Simulation summary

Within r2SCAN+SOC, Hf1 Ir1 [Pmma] is found to have a volume of 17.4 Å³/atom.

Al2 Ir1 Pt2 [P-3m1] (external pressure of 5 GPa) was studied in PBEsol, where its lowest optical phonon at the zone centre (negative if imaginary) equals 126.5 cm⁻¹.

Ge2N2O [Cmc21] (-2% uniaxial strain along [010]) was studied in r²SCAN, where its longest distance from N to its first shell of neighbours equals 1.828 Å and its mean transverse strain equals 0.240 %.

Within HSE06+D3(BJ), Au4 H4 S3 Se1 [Cm] is found to have a bulk modulus of 25 GPa.

Ta3VW4 [Cmmm] was studied in PBEsol (remark: without LO-TO splitting), where its top optical phonon equals 260 cm-1.

Within PBEsol, PtCd5 [P-62m] (on the lattice of PtAg5) is found to have a density of states within about 0.2 eV of the Fermi level of 0.256 states/eV per atom, a Drude plasma energy (mean over directions) of 7.667 eV, a Drude plasma energy (in the basal plane) of 7.459 eV, a Drude plasma energy (along c) of 8.067 eV, a resistivity times mean free path, ρλ (mean over directions) of 10.16 10⁻¹⁶ Ω m² and a resistivity times mean free path, ρλ (in the basal plane) of 10.57 10⁻¹⁶ Ω m².

Au1 Nb1 Ta1 Ti1 [P4mm] was studied in r2SCAN+SOC, where its density of states within about 0.2 eV of the Fermi level equals 0.883 states/eV per atom.

Within HSE06, Au1 Cu1 N1 Ni2 [P4/mmm] is found to have an energy of formation of 0.00 eV/atom.

Within LDA, CsYCdBr6 [P312] is found to have a bulk modulus of 11 GPa.

TlPS2TeSe [P1] was studied in r²SCAN (remark: doubtful), where its static permittivity equals 14.3.

As4 Be1 Ge2 Zn1 [I-4] (uniaxially strained by -1% along [110]) was studied in HSE06, where its lowest optical phonon at the zone centre (negative if imaginary) equals 90.15 cm⁻¹.

Within r2SCAN-L, La4Pt4SbP3 [Imm2] is found to have a density of states within about 0.4 eV of the Fermi level of 0.413 states/eV per atom.

Cu8 Ru1 [I4/mmm] (external pressure of 3 GPa) was studied in r²SCAN, where its change in volume equals -1.621 %.

Within TASK, Hf2 S2 Se4 Sn1 [P3m1] (uniaxially strained by -1% along [11-20]) is found to have a calculated band gap of 1.06 eV.

Cd3 Hg1 S2 Se2 [R3m] was studied in PET-OMat-S (machine-learned potential) (remark: without LO-TO splitting), where its top optical phonon equals 262 cm-1.

Bi2 Br1 O4 Tm1 [P4/mmm] (+0.75% isotropic strain within the (001) plane) was studied in r²SCAN, where its volume equals 17.4 Å³/atom. Experimentally, unstrained Bi2 Br1 O4 Tm1 (P4/mmm) has a volume of 16.95 Å³/atom (diffraction).